ThCuPO (space group P4/nmm) / r2SCAN+rVV10 / cell volume per atom 16 A^3/atom
InTaSe2 (space group P-6m2) / r2SCAN+rVV10 / cell volume per atom 23 A^3/atom
NaAcS2 (space group I4_1/amd) / r2SCAN+rVV10 / cell volume per atom 27 A^3/atom
potassium tetrafluoroargentate(III) (space group I4/mcm) / r2SCAN+rVV10 / cell volume per atom 16 A^3/atom; vs experimental value: volume = 16.46 Å³/atom (diffraction)
K5SbS4Cl2 (space group Amm2) / r2SCAN+rVV10 / cell volume per atom 32 A^3/atom
Hg2HfF6 (space group R3m) / r2SCAN / cell volume per atom 21 A^3/atom
CeY2O4Cl2 (space group I4/mmm) / r2SCAN / cell volume per atom 16 A^3/atom
GeH3AsO6 (space group P6_3) / r2SCAN+rVV10 / cell volume per atom 9 A^3/atom